Simulation summary

A 2D slab of Ge₂AsP was studied in PBEsol, where its ionization potential equals 5.42 eV.
A 2D slab of GaTe (gallium monotelluride) (space group R3m) (1 monolayer) was studied in HSE06@PBE, where its calculated band gap equals 2.13 eV. Experiment gives GaTe (C2/m) a band gap of 1.67 eV (nanostructure, 4 layers, room-temperature photoluminescence peak).
Within PBE, Sn2Ge6TeSSe6 (space group Cm) (remark: doubtful: it includes the strain energy of another functional's geometry) is found to have an energy of mixing from SnGe3SSe3 and SnGe3TeSe3 in the Pm structure of 1.820 meV/atom.
A 2D slab of PdTa₂Se₅ (space group Cmcm) (1 monolayer) was studied in PBE+D3(BJ), where its formation energy equals -0.56 eV/atom.
A 2D slab of 3R-molybdenum(IV) selenide (1 monolayer) was studied in LDA, where its ionization potential equals 5.56 eV.
Within vdW-DF-cx, RbNa₃Mg₄F₁₂ (space group Im3̄m) (remark: doubtful) is found to have a hole mass (harmonic mean over directions) of 3.284 m_e.
Within HSE06@PBE, the Ga₃P₂As (112̄0) surface (space group P3m1) (7.8 Å thick film) is found to have a calculated band gap of 1.77 eV.
Within PET-OMat-S (machine-learned potential), Li₂RhGa (space group F4̄3m) is found to have a volume of 13.5 Å³/atom. In experiments on Li2RhGa (F-43m), the volume is 13.72 Å³/atom (diffraction).